Calculated properties

compound, symmetry, method, bulk modulus [GPa], lab value
YLiCs2F6, Fm-3m, DFT-r2SCAN, 39, -
Mn2Ti4Y, I4/mmm, DFT-r2SCAN, 77, -
GaRh4NiFe6, Pmmm, DFT-r2SCAN, 202, -
Ac2InWO3N3, R3, DFT-r2SCAN, 155, -
Ga3Mn10Ge3, P-62m, DFT-PBEsol, 136, -
SiTe, Cmc2_1, r2SCAN+rVV10, 28, -
Si3B22C4, Cm, DFT-r2SCAN, 221, -
Mo3YO6, C2/m, DFT-r2SCAN, 163, -
In3Pd2, P-3m1, DFT-r2SCAN, 106, -
AlB2-type CrB2, P6/mmm, DFT-PBEsol, 276, "bulk modulus 230 GPa (powder, high-pressure X-ray diffraction)"
Mn7ScS8, Fm-3m, DFT-r2SCAN, 87, -
Cd3Cu7Ni5Sc3, Amm2, r2SCAN+rVV10, 128, -
Pd2IrFe3, Cmmm, DFT-r2SCAN, 192, -
V2TcCo3Si2, Pn-3m, DFT-r2SCAN, 245, -
Fe4TaSi, P6_3mc, DFT-r2SCAN, 205, -
Cd2TeSe, R3m, r2SCAN+rVV10, 47, -